We ran r2SCAN meta-GGA on Li<sub>7</sub>Ni<sub>2</sub>As<sub>3</sub> (P3m1, No. 156) and found that its magnetic moment per atom is 0.00 μB/atom. When Cs<sub>3</sub>NiO<sub>6</sub> (P-1, No. 2) is calculated with the learned potential PET-OMATPES, at its own relaxed structure and not DFT's, the MLIP-relaxed volume is 22.25 Å^3/atom, the MLIP formation energy (MLIP-relaxed structures) is -1.074 eV/atom and the ML-potential decomposition energy (negative if stable, all structures relaxed with the same potential) is 19 meV atom⁻¹. When CaAlOsO<sub>5</sub> (C2/c, No. 15) is calculated with r2SCAN meta-GGA, the magnetic moment per atom is 0.00 μB/atom. When nickel metaphosphate (NiP<sub>2</sub>O<sub>6</sub>) (C2, No. 5) is calculated with DFT (PBE), the formation enthalpy is -1.74 eV/atom. We ran r2SCAN meta-GGA on MgMo<sub>2</sub>S<sub>4</sub> (P-1, No. 2) and found that its formation enthalpy is -1.07 eV/atom. When Ta<sub>3</sub>Re<sub>3</sub>Si<sub>2</sub>B (P-62m, No. 189) is calculated with r2SCAN meta-GGA, the cell volume per atom is 13.9 Å^3/atom. We ran r2SCAN meta-GGA on lutetium(III) selenide (Lu<sub>2</sub>Se<sub>3</sub>) (Pnma, No. 62) and found that its magnetic moment per atom is 0.00 μB/atom. We ran DFT (PBE) on HfZrTa4Si2 (I-4m2) and found that its cell volume per atom is 18.3 Å^3/atom. When mercuric oxide (HgO) (Pccn, No. 56) is calculated with r2SCAN+rVV10, the magnetic moment per atom is 0.00 μB/atom. We ran r2SCAN+rVV10 on sodium hydroxide (NaOH) (P2<sub>1</sub>/c, No. 14) and found that its K<sub>0</sub> is 41 GPa. When Mg<sub>3</sub>NiO<sub>4</sub> (Pm-3m, No. 221) is calculated with r2SCAN meta-GGA, the formation enthalpy is -2.54 eV/atom. We ran r2SCAN meta-GGA on NaTl<sub>2</sub>InSe<sub>4</sub> (I422, No. 97) and found that its magnetic moment per atom is 0.00 μB/atom. When In3O4F (C2/m) is calculated with HSE06 hybrid DFT, the calculated minimum vertical gap between the valence and conduction bands is 2.93 eV. We ran DFT (PBE) on KBiF₄ (I4₁/amd, #141) and found that its magnetic moment per atom is 0.00 μB/atom. We ran r2SCAN meta-GGA on AlVN<sub>2</sub> (R-3m, No. 166) and found that its K<sub>0</sub> is 274 GPa. We ran vdW-DF3-opt2 on SbTeBr (P3m1) and found that its crystal density is 5.57 g/cm³ and its E<sub>compound</sub> − E<sub>competing</sub> phases is -37 meV atom⁻¹. We ran r2SCAN+U on Co<sub>3</sub>Fe<sub>9</sub>O<sub>16</sub> (P2, No. 3) and found that its cell volume per atom is 10.6 Å^3/atom. We ran r2SCAN meta-GGA on Hf<sub>5</sub>Ni<sub>4</sub>Rh<sub>2</sub>As<sub>6</sub> (P1, No. 1) and found that its magnetic moment per atom is 0.00 μB/atom. We ran r2SCAN+rVV10 on rhombohedral lanthanum ferrite (R-3c, No. 167) and found that its cell volume per atom is 12.0 Å^3/atom. In the lab, LaFeO3 (Pnma) shows a volume of 12.11 Å³/atom (diffraction). We ran DFT (PBEsol) on Ag3Sb (Cmcm) and found that its formation enthalpy is 0.03 eV/atom. Experimentally, Ag3Sb (phase not stated) has a formation enthalpy of -23 kJ/mol (298 K). We ran r2SCAN+rVV10 on BiBeCl5 (Cmcm) and found that its crystal density is 3.47 g/cm³, its E<sub>compound</sub> − E<sub>competing</sub> phases is 70 meV atom⁻¹ and its energy of cohesion is 3.21 eV/atom. When Mn<sub>7</sub>VO<sub>12</sub> (F-43m, No. 216) is calculated with r2SCAN meta-GGA, the formation enthalpy is -2.08 eV/atom. When ZrTiOs<sub>2</sub> (Fm-3m, No. 225) is calculated with r2SCAN meta-GGA, the cell volume per atom is 16.1 Å^3/atom. We ran DD-RSH-CAM with spin-orbit coupling on Mg<sub>2</sub>SnS<sub>4</sub> (I-4, No. 82) and found that its calculated electronic band gap is 4.02 eV. Measurements on Mg2SnS4 (orthorhombic, Pnma) find a band gap of 2.05 eV (approximate).